| Compound | Space group | Case | Method | Volume [Å³ per atom] | experiment |
|---|---|---|---|---|---|
| Ge₂Si | Pm | - | PW91 | 22.7 | - |
| MgPbBi₂ | P4/mmm | -1.2% biaxial strain in the (001) plane | DFT-PBEsol | 27.9 | - |
| RbCuTe | P4/nmm | - | DFT-PBEsol | 28.2 | - |
| BaSrZr₂O₆ | Amm2 | - | SevenNet-0+D3(BJ) (machine-learned potential) | 14.9 | - |
| Zn₄TeSSe₂ | P3m1 | -1% biaxial strain in the (0001) plane | DFT (LDA) | 21.6 | - |
| Ta₃Mo₃ZnGe | R3 | +0.8% uniaxial strain along [0001] | DFT-PBE | 16.3 | - |
| NiSc | Pm3̄m | -1.5% biaxial strain in the (001) plane | DFT (LDA) | 14.4 | unstrained NiSc (Pm-3m): volume = 15.94 Å³/atom (diffraction) |
| ScIn₂AlO₆ | R3 | - | DFT-PBEsol | 11.3 | - |
| PbSiF6 | R-3 | - | DFT (LDA) | 12.5 | - |
| cubic cesium tin iodide | - | -0.8% biaxial strain in the (111) plane | PET-MAD-S 1.6 (machine-learned potential) | 47.8 | unstrained CsSnI3 (Pnma): volume = 43.59 Å³/atom (300 K, diffraction) |
| BiSbAs₂O₁₀ | P1̄ | - | MACE-MPA-0 (machine-learned potential) | 14.7 | - |
| InN | P-6m2 | - | DFT (LDA) | 12.6 | InN (P63mc): volume = 15.39 Å³/atom (diffraction) |
| In₂CTe | R3m | +1% biaxial strain in the (0001) plane | DFT-PBEsol | 24.6 | - |
| SrZn₂As₂ | P3̄m1 | - | DFT-PBE | 23.1 | - |
| InNbS₄ | P6̄m2 | - | PBE+D3(BJ) | 20.0 | - |
| LiNi4Au2Cd | Pmmm | - | DFT (LDA) | 12.9 | - |
| GeSi₂O₆ | C222 | - | DFT-PBE | 14.9 | - |
| TaMo₃N₄ | P2/m | +0.75% uniaxial strain along [001] | DFT (r2SCAN) | 10.2 | - |
| TiCoAl₂ | P4/mmm | - | EAM (force field) | 15.3 | - |
| Ag₂PbGeO₄ | P3̄m1 | at 6 GPa | SevenNet-l3i5 (machine-learned potential) | 14.6 | - |
| InYAl2N4 | P-42m | +0.5% biaxial strain in the (110) plane | DFT-PBE | 13.7 | - |
| Au3Sn2Bi2 | Cm | at 9 GPa | SevenNet-0 (machine-learned potential) | 22.9 | - |
| Ti₃Co₃GeSi₂ | P6̄2m | - | PET-OMat-S (machine-learned potential) | 13.3 | - |
| Co2ZrSi2 | I4/mmm | - | PET-OMAD-S (machine-learned potential) | 13.1 | - |
| palladium | - | - | DFT-PBEsol | 14.6 | volume = 14.75 Å³/atom (diffraction) |
| In2GaAlO6 | Cm | - | DFT (LDA) | 11.0 | - |
| Ge₅Si₁₁ | Pm | -2% biaxial strain in the (010) plane | DFT (r2SCAN) | 20.2 | - |
| Bi₅SbSe₂Te₇ | P3m1 | +1% biaxial strain in the (0001) plane | PET-OMat-S+D3(BJ) (machine-learned potential) | 32.5 | - |
| CuAu-ordered Ga2AsSb | P-4m2 | - | DFT-PBE | 26.9 | - |
| TiTaNbN₃ | Imm2 | - | DFT-PBEsol | 10.1 | - |
| Li₂Ag₃FeF₈ | R3̄m | - | PBE+U | 13.8 | - |
| hafnium(IV) nitride | I4̄3d | - | DFT (r2SCAN) | 15.4 | - |